Computed values

Crystal & Symmetry & System & Theory & Remark & Calculated direct band gap [eV] & experimental value \\
\hline
KAlTe$_{2}$ & I4/mcm & biaxially strained by -2% in the (001) plane & PBE+D3(BJ) & - & 1.719 & - \\
CaZrO$_{2}$I$_{2}$ & P4mm & P = 2 GPa & HSE06@PBE & - & 3.487 & - \\
Ba$_{2}$ZrSnO$_{6}$ & Fm$\bar{3}$m & - & r2SCAN meta-GGA & - & 4.836 & BaZr0.5Sn0.5O3 (alloy, Pm-3m): band gap 4.2 eV (UV-vis diffuse reflectance at room temperature) \\
InAg$_{7}$O$_{4}$ & P2/m & - & HSEsol & - & 1.780 & - \\
HgZnTe$_{2}$ & P$\bar{4}$m2 & - & HSE06 hybrid DFT & - & 0.470 & - \\
WO3 & P-421m & - & DFT (PBE) & - & 1.200 & WO3 (P21/c): smallest direct gap 3.5 eV (direct optical gap, photoelectrochemical) \\
Ga$_{3}$AlSb$_{4}$ & Amm2 & +2% uniaxial deformation along [010], cell otherwise fixed & DFT-LDA & doubtful: the gap is so narrow that the bands may be crossed or inverted & 0.092 & - \\
PtS & P42/mmc & - & r2SCAN meta-GGA & - & 0.790 & band gap 0.64 eV (thermal gap) \\
rock-salt LiCl & Fm-3m & at 3 GPa & HSE06 hybrid DFT & - & 8.220 & LiCl (rock salt, Fm-3m) at ambient pressure: band gap 9.4 eV (mostly low-temperature values) \\
tetragonal perovskite PbTiO$_{3}$ & - & biaxially strained by +1.6% in the (001) plane & GW (G₀W₀@PBE) & - & 3.589 & - \\
Nb2O5 & Cmmm & -1% uniaxial strain along [001] & DFT (PBE) & - & 2.025 & unstrained Nb2O5 (orthorhombic T-phase, Pbam): band gap 3.42 eV (powder, UV-vis spectroscopy) \\
marcasite FeS2 & Pnnm & -1% biaxial strain in the (001) plane & GW (G₀W₀@PBEsol) & doubtful: the step to a band edge, which was taken from another method's bands, may not hold here & 1.152 & - \\
BaCaTi$_{2}$O$_{6}$ & P4mm & biaxially strained by -1% in the (001) plane & DFT (PBE) & - & 2.145 & - \\
ZrPtS$_{4}$ & P2/m & -2% [010] uniaxial strain & PBE+D3(BJ) & - & 0.793 & - \\
NaFeN & P6$_{3}$mc & biaxially strained by +0.5% in the (10$\bar{1}$0) plane & GW (G₀W₀@LDA) & - & 0.680 & - \\
γ-TeO2 & P212121 & +2% biaxial strain in the (100) plane, other dimensions held & PBE0@PBE & - & 5.083 & unstrained TeO2 (alpha-TeO2 (paratellurite), P41212): smallest direct gap 3.79 eV (powder, diffuse reflectance spectroscopy) \\
gaspéite (NiCO$_{3}$) & - & - & DFT-LDA & - & 1.149 & - \\
Si$_{2}$GeO$_{6}$ & C222 & biaxially strained by +1% in the (001) plane & HSE06@PBE & - & 6.709 & - \\
NaMgSb & P4/nmm & with the lattice vectors of NaMgBi & PBEsol+D3(BJ)-ATM & - & 1.131 & - \\
SnSiO$_{4}$ & Cmmm & - & DFT (PBEsol) & - & 2.070 & - \\
Zn$_{3}$STe$_{2}$ & Cm & biaxially strained by -3% in the (010) plane & PBE+D3 & - & 0.793 & - \\
TiSiO$_{4}$ & Cmmm & +2% [001] uniaxial strain & GW (G₀W₀@PBE) & - & 2.680 & - \\
KNaGa$_{2}$Te$_{4}$ & I422 & +1% [110] uniaxial strain & DFT (PBEsol) & - & 0.531 & - \\
Hf2S2SeTe & - & sheet & HSE06 hybrid DFT & doubtful: the step to a band edge, which was taken from another method's bands, may not hold here & 0.727 & - \\
Li$_{2}$TaNbO$_{6}$ & R$\bar{3}$ & +4.5% uniaxial deformation along [0001], cell otherwise fixed & r2SCAN+rVV10 & - & 3.132 & - \\
ScGaN2 & P3m1 & - & GW (G₀W₀@PBEsol) & - & 3.027 & - \\
HfTiO4 & P-4m2 & - & GW (G₀W₀@PBE) & - & 3.929 & - \\
Na$_{2}$HgO$_{2}$ & I4/mmm & sheared by +2.4% between the [100] and [001] axes & DFT-LDA & - & 1.753 & - \\
Al$_{4}$Se$_{3}$S & P3m1 & biaxially strained by -3% in the (0001) plane & HSE06@PBE & - & 3.140 & - \\
antifluorite Li2S & Fm-3m & - & PBE+D4 & - & 4.399 & - \\
Bi2InSbTe6 & - & sheet & HSE06 hybrid DFT & - & 1.256 & - \\
YGaN$_{2}$ & P$\bar{4}$m2 & - & PBE0@PBE & - & 3.647 & - \\